InYBa$_{2}$Se$_{5}$ (Cmc2$_{1}$, orthorhombic) | LDA | unit-cell parameter a 4.200 Å | b 18.363 Å | c 12.999 Å; vs measured: a = 4.252, b = 18.74, c = 13.271 Å (153 K, diffraction, on the paper's own axes)